Computed values

[GGA-PBE] SnGeSb4Te8, free-standing 2D crystal: calculated band gap = 0.52 eV
[RPBE] HfTa3C4 (space group Pm-3m), pressurized to 5 GPa: calculated band gap = 0.00 eV
[PBE+D3] zinc-blende AlP, +0.75% shear deformation between [110] and [001]: calculated band gap = 1.63 eV [expt.: unstrained AlP (F-43m): band gap 2.45 eV (300 K, indirect absorption edge)]
[GGA-PBE] HfZrTi2Si2Ge2 (space group Pm): calculated band gap = 0.00 eV
[r2SCANh] GaS (space group R-3m): calculated band gap = 2.39 eV [expt.: GaS (3-layer polytype, R-3m): band gap 2.55 eV (film, room-temperature photoluminescence)]
[r²SCAN] SnGe5Si2 (space group R3m), (0001) in-plane biaxial strain of -1.5%: calculated band gap = 0.00 eV
[HSE03] BaBeS2 (space group P3m1): calculated band gap = 1.92 eV
[GGA-PBE] NiSe2 (space group Pa-3): calculated band gap = 0.00 eV